crystal & symmetry & case & theory & remark & atomic volume [A^3/atom] & measured \\
\hline
LuSbO$_{3}$ & R3m & - & PBEsol+D3(BJ) & - & 16.0 & - \\
MoSi$_{2}$ & Pnma & - & PET-OMat-S (machine-learned potential) & - & 14.3 & MoSi2 (I4/mmm): volume 13.42 Å³/atom (diffraction) \\
B$_{2}$Sb$_{3}$N$_{4}$P & I-4m2 & - & LAK & - & 14.4 & - \\
MoSn2S6 & P-31m & - & rev-vdW-DF2 & - & 21.7 & - \\
LiZrPdAl & P-43m & - & mBEEF & - & 15.8 & - \\
Hf4SnS3Se7 & P3m1 & +0.8% uniaxial strain along [1-100] & HSE06+D3 & - & 25.0 & - \\
CsYS$_{2}$ & R-3m & - & DFT-r2SCAN & - & 29.2 & - \\
LaY$_{2}$Co$_{4}$Ga$_{2}$ & C2/m & uniaxial strain ε = +1.5% along [001] & PET-OMat-S (machine-learned potential) & - & 18.3 & - \\
SrRuO3 & P63mc & - & DFT-HSE06 & - & 13.6 & SrRuO3 (Pnma): volume 12.08 Å³/atom (diffraction) \\
PbCd3S3Se & R3m & at 2 GPa & DFT-HSE06 & - & 27.6 & - \\
CrMn$_{2}$Cu & Fm-3m & - & DFT-PBEsol & doubtful & 11.4 & - \\
KZn4As3 & P4/mmm & - & DFT (LDA) & - & 20.4 & - \\
ZrW$_{2}$MoSe$_{3}$S$_{5}$ & Pm & - & r2SCAN+D3(BJ) & - & 19.9 & - \\
Y$_{2}$Zr$_{2}$BiSb & I4mm & - & DFT-r2SCAN & - & 26.0 & - \\
Co2NiAl & Fm-3m & - & DFT-PBEsol & - & 10.9 & - \\
YScAu$_{2}$Si$_{2}$ & P3m1 & 12 GPa & mBEEF & - & 17.2 & - \\
Ti$_{4}$RuCo$_{4}$Ni & P4/mmm & (001)-plane biaxial strain: -1.5% & DFT-r2SCAN & - & 12.4 & - \\
B$_{7}$As$_{3}$Sb$_{4}$ & R3 & (0001)-plane biaxial strain: -3.6% & DFT-HSE06 & - & 14.9 & - \\
Pb$_{2}$SnHg$_{2}$Te$_{5}$ & R3m & - & DFT-r2SCAN & - & 31.6 & - \\
GeSn$_{4}$S$_{2}$Te$_{3}$ & I4/mmm & - & PET-OMat-S (machine-learned potential) & - & 28.7 & - \\
Pd$_{9}$CuSn$_{2}$ & P4/mmm & uniaxial strain ε = -2% along [110] & DFT-PBEsol & - & 15.0 & - \\
Sc$_{4}$Ag$_{2}$CuAl & R-3m & - & DFT-PBEsol & - & 18.6 & - \\
Co$_{2}$Cu$_{2}$Ni & P1 & - & DFT-r2SCAN & - & 11.1 & - \\
BaCa$_{3}$Rh$_{6}$Cu$_{2}$ & R3m & - & HSE12s & - & 17.9 & - \\